OFR2 predicts that Co5Ni3Pd2 [Amm2] has a D(E) averaged from about 0.2 eV below to about 0.2 eV above E_F of 1.008 states/eV per atom, a spin polarization ratio near the Fermi energy of -70.80 % and a maximum atom-resolved spin moment of 1.841 Bohr magnetons.
HSE06@PBE gives BeZnTe2 [P-4m2] (-0.75% biaxial strain in the (001) plane) a calculated E_g (direct) of 2.758 eV.
r²SCAN+D3(BJ) gives C51H33Cl3O4S4 [P1] (at 2 GPa) (remark: doubtful: the cell isn't fully relaxed) a cell volume per atom of 9.6 Å³/atom. As measured, C51H33Cl3O4S4 (P1) at ambient pressure has a volume of 11.00 Å³/atom (150 K, diffraction).
PET-MAD-S 1.6+D3(BJ) (machine-learned potential) predicts that CsIBr2 [P63/mmc] (remark: doubtful: it relaxed to a cell whose proportions differ from the given one's by over 8%) has a ΔH_f of -1.28 eV per atom.
SCAN+rVV10 gives MgRuAgIn [P-42m] a D(E) averaged from about 0.4 eV below to about 0.4 eV above E_F of 0.384 states/eV per atom.
GGA-PBEsol predicts that MgHgTe2 [Pmn21] (+0.75% uniaxial strain along [010]) has a hole eff. mass (directional harmonic avg.) of 0.179 mₑ, an E(ε) − E(0) of 0.186 meV per atom and a uniaxial stress (tension positive) of 0.261 GPa.
HSE gives Fe6Ga2N [P4/mmm] (+1.6% biaxial strain in the (001) plane) a magnetic moment per atom of 1.75 μB/atom.
r²SCAN+D3(BJ) gives GeH4 [I-43m] (at 1 GPa) (remark: doubtful) a hole eff. mass (directional harmonic avg.) of 0.936 mₑ.
GGA-PBEsol predicts that Ba3HfTi2O9 [Amm2] has a calculated E_g (direct) of 2.839 eV.
SCAN gives CdMnS2 [Cm] (+1% biaxial strain in the (100) plane) a magnetic moment per atom of 0.00 μB/atom.
r²SCAN+rVV10 gives Cd2CuC10N4O8H14Cl4 [P-1] a ΔH_f of -0.67 eV per atom.
GGA-PBEsol predicts that Nb3Pt2 [P63/mmc] (on the lattice of Mo3Pt2) has a ⟨d_NN⟩ of 2.586 Å and a mean first-shell distance at the Nb site of 2.661 Å.
optB88-vdW gives Sr9Cd4Bi9 [Pbam] (+1% biaxial strain in the (010) plane) a cell volume per atom of 36.6 Å³/atom.
vdW-DF-cx predicts that GaIn3N3As [P3m1] has a cell volume per atom of 17.5 Å³/atom.
HSE predicts that Hf2FeCo3 [P63/mmc] has a magnetic moment per atom of 1.10 μB/atom.
MGGAC predicts that WMoIr2Ru4 [Amm2] has a D(E) averaged from about 0.2 eV below to about 0.2 eV above E_F of 0.547 states/eV per atom.
GGA-PBEsol gives NbVO5 [P4/nmm] a ΔH_f of -2.58 eV per atom.
rVV10 predicts that C4H10S [P1] (remark: doubtful) has a cell volume per atom of 9.0 Å³/atom.
r²SCAN predicts that PdAu2 [C2/m] (-2.4% uniaxial strain along [010]) has a maximum first-shell Pd–neighbour separation r_max of 2.932 Å and an average transverse strain of 1.084 %.
PET-OMat-S (machine-learned potential) predicts that TaPd6Al [P4/mmm] has a B_0 of 171 GPa.
GGA-PBEsol predicts that Cu7Fe [Fm-3m] (remark: not the ground state) has a cell volume per atom of 11.4 Å³/atom.
vdW-DF predicts that bcc Sb (at 2 GPa) has a cell volume per atom of 29.0 Å³/atom. Experimentally, Sb (R-3m) at ambient pressure has a volume of 30.14 Å³/atom (diffraction).
HSE06+D3(BJ) predicts that Hf4Ni4BiSb3 [Fmm2] has a ΔH_f of -0.45 eV per atom.
rVV10 gives C2H5O3Re [P21/c] (at 1.5 GPa) a calculated VBM–CBM gap of 3.47 eV.
r²SCAN gives Nb7Ru [Im-3m] (+1.5% uniaxial strain along [001]) a D(E) averaged from about 0.2 eV below to about 0.2 eV above E_F of 1.078 states/eV per atom, an E(ε) − E(0) of 2.154 meV per atom and a uniaxial stress (tension positive) of 2.891 GPa.
optPBE-vdW predicts that C13H9BrN2O2Te [P21/c] (remark: doubtful: it includes the strain energy of another functional's geometry) has a ΔH_f of -0.08 eV per atom.
r²SCAN gives PdSi [Pm-3m] (at 3 GPa) a G_VRH of 27.45 GPa, a polycrystalline Young's modulus (Hill) of 78.34 GPa, a Poisson's ratio (Voigt–Reuss–Hill average) of 0.427, a speed of sound (longitudinal, polycrystalline) of 5.168 km s⁻¹, a transverse wave speed c_T in a polycrystalline solid of 1.842 km s⁻¹ and a Debye characteristic temperature from elastic data of 259.8 K.
PBEsol+DMFT predicts that Sr3NiO4 [Pm-3m] (on the lattice of Sr3PbO4) has a maximum long-time d-shell magnetic moment in the paramagnetic phase of 1.959 Bohr magnetons and a highest instantaneous on-site magnetic moment of the d electrons of 1.972 Bohr magnetons.
r²SCAN predicts that HfTaGe [P4/nmm] (at 2.5 GPa) has an a of 3.810 Å, a c of 7.412 Å, a volumetric mass density of 13.34 g/cm^3, a ⟨d_NN⟩ of 2.729 Å, a min. Ge–1NN distance of 2.742 Å and a maximum first-shell Ge–neighbour separation r_max of 2.788 Å.
DFT-LDA predicts that C12H12S4 [P21/c] has an effective mass of electrons of 7.47 mₑ.
PET-MAD-S 1.6 (machine-learned potential) gives CuS [F-43m] a ΔH_f of -0.30 eV per atom. Experimentally, CuS (covellite, P63/mmc) has a formation enthalpy of -53.1 kJ/mol (298.15 K).
r²SCAN predicts that IrPd3 [Pm-3m] has a volumetric mass density of 14.43 g/cm^3, a ⟨d_NN⟩ of 2.751 Å, an a of 3.890 Å and a mean bond length between the Pd site and its 12 nearest neighbours of 2.751 Å.